GGA-PBEsol predicts that a neutral hydrogen interstitial defect (H_i) in SrZrCu10 [Pmmm] (24-atom cell) has a density of states N(E) averaged over approximately E_F ± 0.4 eV of 0.500 states/eV per atom.

HSE gives CsBeCl3 [C2/m] a cell parameter a of 11.63 angstrom, a lattice parameter b of 9.047 angstrom and a c-axis lattice parameter of 5.739 angstrom.

WC predicts that the (11-20) surface of La2AsSb [P63/mmc] (11.0 Å film) has a density of states N(E) averaged over approximately E_F ± 0.2 eV of 0.361 states/eV per atom.

r²SCAN gives the (010) surface of BeZnS2 [Cm] (3.6 Å film) a VBM depth below vacuum of 6.70 eV.

PET-MAD-S 1.6 (machine-learned potential) gives Zr3S [Cmcm] a K_0 of 111 GPa.

Measurements on CsK2Sb (Fm-3m) find an ionisation energy of 1.93 eV (film, photoemission spectral response). SCAN+rVV10 gives the (110) face of cubic potassium cesium antimonide (12.1 Å film) a VBM depth below vacuum of 2.64 eV.

LDA gives Ti5CuNi2 [I4/mmm] (remark: doubtful: the average over energy may be far from the value at the Fermi level itself, and can even change the other way) a density of states N(E) averaged over approximately E_F ± 0.4 eV of 1.434 states/eV per atom.

HSE predicts that ordered PbSnSTe0.75Se0.25 [Cm] (remark: doubtful: it includes the strain energy of another functional's geometry) has a formation energy referenced to the R-3m phases of PbSnSSe and PbSnSTe of -3.755 meV per atom.